Simulation summary

Mg₂PbGeSb₄ [I4̄, tetragonal] by HSE06 => calculated bandgap energy 0.6 eV
Pb₂Si₃C₄Ge [I4̄m2, tetragonal], same cell size and shape as Sn₂Si₃C₄Ge by PBEsol => electronic density of states near the Fermi level (within about 0.2 eV) 0.152 states/eV per atom
CdRhF₆ [R3̄, rhombohedral], same cell size and shape as HgRhF₆ by r2SCAN => maximum local spin moment 0.646 μB
GaAl2BN4 [I-42m], at 9 GPa by rMS-RPBEl => mean atomic volume 9 Å3/atom
Li₂NbPO₆ [R3̄, rhombohedral] by r²SCANh => calculated bandgap energy 4.5 eV
alpha-V₂O₅ by r2SCAN => mean atomic volume 13 Å3/atom [expt.: volume 12.80 Å³/atom (292 K, diffraction)]
Fe3In [Pm-3m] by PBEsol => K0 171 GPa
RbNaS [P4/nmm, tetragonal], [001] axis strained uniaxially by +1% by r2SCAN => mean atomic volume 28 Å3/atom [expt.: unstrained RbNaS (P4/nmm): volume 27.78 Å³/atom (diffraction)]
CdHg2BeS4 [Cm] by MACE-MPA-0 (machine-learned potential) => mean atomic volume 23 Å3/atom
Ba₂MgCu [R3m, rhombohedral] by optB88-vdW => basal-plane resistivity scaling figure of merit (ρ0λ) 19.75 10⁻¹⁶ Ω m², c-axis resistivity–mean free path product 32.36 10⁻¹⁶ Ω m²
rhombohedral KNbO₃, biaxially strained by +1% in the (0001) plane by LDA => one-third of the trace of the high-frequency dielectric tensor 5.233, long-wavelength index of refraction (isotropic average) 2.288, birefringence Δn (ne − no) -0.129 [expt.: unstrained KNbO3 (Amm2): electronic permittivity 4.69, refractive index 2.3, size of the birefringence 0.1478 (single crystal)]
TiNbMo₃Al [Amm2, orthorhombic] by PET-MAD-S 1.6 (machine-learned potential) (remark: without LO-TO splitting) => maximum zone-center phonon frequency (no LO-TO splitting) 335 cm⁻¹
HgAsAlSeTe₃ [P1, triclinic] by mBEEF => mean atomic volume 34 Å3/atom
HgMg3S4 [R3m] by r2SCAN => mass per unit volume 3.549 g/cc, average nearest-neighbour interatomic distance 2.464 angstrom, cell length a 4.054 angstrom, length of lattice vector c 39.61 angstrom, average Mg-site bond length (4 nearest neighbors) 2.461 angstrom
FrScS₂ [P6₃/mmc, hexagonal], same cell size and shape as FrScSe₂ by HSE06 => calculated Eg (direct) 2.744 eV
HfZrSi₂ [Amm2, orthorhombic] by LDA => calculated bandgap energy 0.0 eV